Calculated properties

crystal & space group & case & functional & remark & result & expt. \\
\hline
IrF$_4$ & Fdd2, No. 43 & pressure: 5 GPa & HSE12s & - & calculated electronic band gap 2.20 eV & - \\
Sn$_3$S$_5$Se & P3m1, No. 156 & - & LDA & doubtful: it includes the strain energy of another functional's geometry & E$_{form}$ -0.22 eV atom⁻¹ & - \\
RuO$_3$ & R$\bar{3}$c, No. 167 & - & PBEsol & - & calculated electronic band gap 0.00 eV & - \\
In7Te10 & R32 & +0.75% biaxial strain in the (0001) plane & PBEsol & - & mean atomic volume 35.8 Å³/atom & unstrained In7Te10 (R32): volume = 35.52 Å³/atom (diffraction) \\
Ta$_2$Mn$_3$Al & P4/mmm, No. 123 & - & PET-OMat-S (machine-learned potential) & - & lowest zone-center optical phonon frequency (negative if imaginary) 82.93 cm⁻¹ & - \\
Cr$_5$Ir & P4/mmm, No. 123 & pressure: 4 GPa & PBEsol & - & spin polarization around the Fermi energy 4.80 % & - \\
Sc$_3$In$_5$ & Cmmm, No. 65 & - & HSE06 & - & bulk modulus K 68 GPa & - \\
Lu$_6$ZnIn$_2$ & P$\bar{6}$2m, No. 189 & - & PBEsol & - & mean atomic volume 24.7 Å³/atom & - \\
LiSeAsTe & Cm, No. 8 & - & MS2 & doubtful: the gap is so narrow that the bands may be crossed or inverted & calculated E$_g$^dir 0.284 eV & - \\
Y$_3$ZrRh$_4$ & P4/mmm, No. 123 & -1% biaxial strain parallel to (001) & r²SCAN & - & average of the two in-plane principal stresses (tension taken as positive) -2.327 GPa & - \\
InSbTe$_2$ & C2/m, No. 12 & - & MS-PBEl & - & E$_{form}$ -0.11 eV atom⁻¹ & - \\
MnIr$_7$ & I4/mmm, No. 139 & - & SevenNet-l3i5 (machine-learned potential) & - & θ$_D$ from the mean sound velocity 356.0 K & - \\